DFT results

Experiment gives Cs1 Se3 Y1 Zn1 (Cmcm) a band gap of 2.29 eV (orthorhombic, single crystal, (001) face). Cs1 Se3 Y1 Zn1 in Cmcm, No. 63 (cell and ions relaxed in r2SCAN+rVV10) was studied in QSGW, where its calculated E_g equals 4.34 eV.
Experimentally, LiB3O5 (Pna21) has a band gap of 7.78 eV (298 K, direct). LBO (LiB3O5) in Pna21 was studied in PBEsol, where its calculated E_g equals 6.35 eV.
As measured, AgBiP2Se6 (R-3) has a band gap of 1.6 eV (an indirect gap, at 20 K, by optical transmission, on a thin flake). Within HSE06, corrected for spin-orbit coupling, AgBiP2Se6 in R-3 is found to have a calculated E_g of 1.84 eV.
MoBr3 in Pmmn was studied in r2SCAN, where its calculated E_g equals 2.03 eV.
When RuO2 (P42/mnm) is measured, the band gap is 0 eV (rutile, metallic, no gap). RuO2 in P42/mnm was studied in PBE0, where its calculated E_g equals 1.46 eV.
Experiment gives NiP2 (C2/c) a band gap of 0.5 eV (monoclinic, polycrystal, thermal gap extrapolated to 0 K, resistivity vs temperature). monoclinic NiP2 was studied in HSE06, where its calculated E_g equals 1.20 eV.
Ca1 Nb2 O6 in Pbcn, No. 60 (r2SCAN-optimized structure) was studied in G₀W₀@r²SCAN, plus r²SCAN's shift by spin-orbit coupling, where its calculated E_g equals 5.79 eV.
Experiment gives CdGeP2 (I-42d) a band gap of 1.8 eV. CdGeP2 chalcopyrite (r2SCAN-optimized structure) was studied in LC-ωPBE, where its calculated E_g equals 6.26 eV.
Experiment gives Hg3 Se4 Tl2 (C2/c) an optical gap of 1.57 eV (at an unstated temperature). Hg3 Se4 Tl2 in C2/c, No. 15 was studied in r²SCANh, where its calculated E_g equals 2.02 eV.
In experiments on Cd1 Mo1 O6 Te1 (P-421m), the band gap is 3.59 eV (tetragonal). Within GLLB-SC, Cd1 Mo1 O6 Te1 in P-42_1m, No. 113 (cell and ions relaxed in r2SCAN+rVV10) is found to have a calculated E_g of 4.74 eV.
orthorhombic SrZrO3 in Pnma, No. 62 (r2SCAN-optimized structure) was studied in HISS, where its calculated E_g equals 6.16 eV.
Measurements on O3 Sc1 Tb1 (Pnma) find a band gap of 5.61 eV (film, ellipsometry). O3 Sc1 Tb1 in Pnma, No. 62 was studied in r²SCAN+rVV10 (remark: 4f levels left out), where its calculated E_g equals 5.08 eV.
When KClO3 (P21/m) is measured, the band gap is 8.0 eV (reflection and photoemission yield spectra). monoclinic KClO3 in P2_1/m, No. 11 was studied in r²SCANh, where its calculated E_g equals 6.94 eV.
Within LAK, F6 Gd1 K3 in P2_1/c, No. 14 is found to have a calculated E_g of 6.44 eV.
Experiment gives In2 Te3 (high-temperature, sphalerite, F-43m) a band gap of 1.04 eV (298 K). Within r²SCAN0, In2 Te3 in Imm2, No. 44 is found to have a calculated E_g of 1.85 eV.
In experiments on HoN (Fm-3m), the smallest direct gap is 1.48 eV (film, optical spectroscopy). NaCl-type HoN was studied in HSE06 (remark: 4f levels left out), where its calculated E_g equals 0.89 eV.
Cd2 O4 Si1 in Fddd, No. 70 was studied in vdW-DF3-opt2, where its calculated E_g equals 1.56 eV.
Measurements on Bi7 F11 O5 (C2) find a band gap of 4.05 eV (UV-vis diffuse reflectance). Bi7 F11 O5 in C2, No. 5 (r2SCAN-optimized structure) was studied in LC-ωPBE, where its calculated E_g equals 10.39 eV.
Measurements on YTaO4 (P2/c) find an optical gap of 5.1 eV (at an unstated temperature, from absorption and luminescence, on a powder). M'-YTaO4 in P2/c was studied in B3LYP, where its calculated E_g equals 6.09 eV.
Experimentally, ScPO4 (I41/amd) has an optical gap of 7.5 eV (powder, exciton peak in VUV luminescence excitation spectrum). zircon-type ScPO4 in I41/amd was studied in HSE06+D3, where its calculated E_g equals 6.81 eV.
When HfNiSn (F-43m) is measured, the band gap is 0.49 eV (roughly, above 200 K, from the activation of conduction, on a single crystal). half-Heusler HfNiSn in F-43m, No. 216 was studied in r2SCAN, where its calculated E_g equals 0.51 eV.
Within HSE06 with spin-orbit coupling, B6 Ba2 H4 O13 in P2_1, No. 4 (r2SCAN-optimized structure) is found to have a calculated E_g of 7.23 eV.
When PdSe2 (Pbca) is measured, the band gap is 0.4 eV (orthorhombic, polycrystal, thermal gap, p-type). Within PBEsol with ACBN0's U's, orthorhombic PdSe2 (r2SCAN-optimized structure) is found to have a calculated E_g of 0.30 eV.
Measurements on Ag2CrO4 (Pnma) find a band gap of 1.82 eV (orthorhombic, powder, UV-vis diffuse reflectance). Ag2CrO4 in Pnma (on the r2SCAN structure) was studied in r²SCANh, where its calculated E_g equals 2.20 eV.